Computed values

TbInSnCl6 [No. 149] was studied in r2SCAN+rVV10 (remark: 4f levels left out), where its calculated Eg^dir equals 3.54 eV, its bandgap calculated with spin–orbit coupling (SOC) equals 3.36 eV and its calculated minimum vertical band gap in the presence of SOC equals 3.48 eV.
RbAgRuBr6 [No. 5] was studied in HSE06, where its calculated Eg^dir equals 1.31 eV.
Within r2SCAN+rVV10, K2CaThSe4 [P2/m] is found to have a calculated Eg^dir of 2.38 eV and a bandgap calculated with spin–orbit coupling (SOC) of 2.28 eV.
KGdS2 [R-3m] was studied in HSE06, where its calculated Eg^dir equals 3.24 eV. When KGdS2 (R-3m) is measured, the band gap is 3.76 eV (doped, band edge in photoluminescence excitation).
Within HSE06, Ag3BiS3 [No. 161] is found to have a calculated Eg^dir of 2.19 eV, a bandgap calculated with spin–orbit coupling (SOC) of 1.28 eV and a calculated minimum vertical band gap in the presence of SOC of 1.69 eV.
AgTiTeO6 [No. 15] was studied in r²SCAN, where its calculated Eg^dir equals 0.67 eV and its bandgap calculated with spin–orbit coupling (SOC) equals 0.57 eV.
Within HSE06, CaHfO3 [R-3] is found to have a calculated Eg^dir of 6.75 eV, a bandgap calculated with spin–orbit coupling (SOC) of 6.66 eV and a calculated minimum vertical band gap in the presence of SOC of 6.72 eV.
Within HSE06, BaSrMgAs2 [No. 36] is found to have a calculated Eg^dir of 1.66 eV and a bandgap calculated with spin–orbit coupling (SOC) of 1.62 eV.
KAgPuCl6 [No. 163] was studied in r2SCAN+U, where its calculated Eg^dir equals 0.75 eV and its bandgap calculated with spin–orbit coupling (SOC) equals 0.82 eV.
AlH3 [Fd-3m] was studied in HSE06, where its calculated Eg^dir equals 4.56 eV and its bandgap calculated with spin–orbit coupling (SOC) equals 4.32 eV. Experiment gives AlH3 (R-3c) an optical gap of 3.72 eV (powder, UV-vis diffuse reflectance absorption edge).
Within HSE06, Na2BaNpF8 [No. 119] is found to have a calculated Eg^dir of 4.14 eV.
Within HSE06, LiBeN [No. 14] is found to have a calculated Eg^dir of 4.17 eV and a bandgap calculated with spin–orbit coupling (SOC) of 3.90 eV.
NaCaF3 [No. 62] was studied in HSE06, where its calculated Eg^dir equals 8.75 eV and its bandgap calculated with spin–orbit coupling (SOC) equals 8.75 eV.
AgMnO3 [No. 2] was studied in HSE06, where its calculated Eg^dir equals 1.05 eV.
Na2PbNiO4 [No. 10] was studied in HSE06, where its calculated Eg^dir equals 2.25 eV and its bandgap calculated with spin–orbit coupling (SOC) equals 2.24 eV.
NaHfAsSe [No. 160] was studied in HSE06, where its calculated Eg^dir equals 1.96 eV, its bandgap calculated with spin–orbit coupling (SOC) equals 0.83 eV and its calculated minimum vertical band gap in the presence of SOC equals 1.76 eV.
Hg2VO3(AsO4) [Cm] was studied in HSE06, where its calculated Eg^dir equals 3.71 eV, its bandgap calculated with spin–orbit coupling (SOC) equals 2.95 eV and its calculated minimum vertical band gap in the presence of SOC equals 3.64 eV.
Ca2AlTiSi2O9F [No. 2] was studied in HSE06, where its calculated Eg^dir equals 4.88 eV and its bandgap calculated with spin–orbit coupling (SOC) equals 4.87 eV.
Within r²SCAN, CeZnPN [R-3m] is found to have a calculated Eg^dir of 0.66 eV.
Within HSE06, PSeBr [No. 14] is found to have a calculated Eg^dir of 2.70 eV and a bandgap calculated with spin–orbit coupling (SOC) of 2.51 eV.
Ce2BeS4 [No. 11] was studied in HSE06, where its calculated Eg^dir equals 1.92 eV.
Within HSE06, PuH2Cl [R-3m] is found to have a calculated Eg^dir of 3.31 eV.
AgTa2F12 [P-1] was studied in HSE06, where its calculated Eg^dir equals 3.21 eV and its bandgap calculated with spin–orbit coupling (SOC) equals 3.19 eV.
Na2MgPuTe4 [No. 10] was studied in HSE06, where its calculated Eg^dir equals 0.39 eV.
corundum-type In2O3 [R-3c] was studied in GW (G₀W₀@r2SCAN), where its calculated Eg^dir equals 3.04 eV, its renormalisation factor Z at the valence-band maximum equals 0.76, its quasiparticle weight at the conduction band minimum equals 0.83, its bandgap calculated with spin–orbit coupling (SOC) equals 2.99 eV and its calculated minimum vertical band gap in the presence of SOC equals 3.03 eV. Measurements on it find an optical gap of 3.7 eV (corundum (α)). Measurements on In2O3 (cubic, Ia-3) find a band gap of 2.8 eV.
Within HSE06, MgH2 [Pnma] is found to have a calculated Eg^dir of 4.35 eV and a bandgap calculated with spin–orbit coupling (SOC) of 2.78 eV.
Within HSE06, Ca2LaTaO6 [No. 7] is found to have a calculated Eg^dir of 5.92 eV, a bandgap calculated with spin–orbit coupling (SOC) of 5.73 eV and a calculated minimum vertical band gap in the presence of SOC of 5.87 eV.
Within GW (G₀W₀@r2SCAN), NaTmS2 [R-3m] (remark: 4f levels left out) is found to have a calculated Eg^dir of 5.07 eV, a renormalisation factor Z at the valence-band maximum of 0.78 and a quasiparticle weight at the conduction band minimum of 0.81.
Ba2Eu(AsO4)2 [No. 166] was studied in HSE06, where its calculated Eg^dir equals 2.60 eV.
RhSi2O(PO4)3 [No. 150] was studied in HSE06, where its calculated Eg^dir equals 4.38 eV and its bandgap calculated with spin–orbit coupling (SOC) equals 4.37 eV.
K2VBr4 [Cmmm] was studied in r2SCAN+U+rVV10, where its calculated Eg^dir equals 2.93 eV.
Sr2CaPaO6 [No. 14] was studied in HSE06, where its calculated Eg^dir equals 0.55 eV.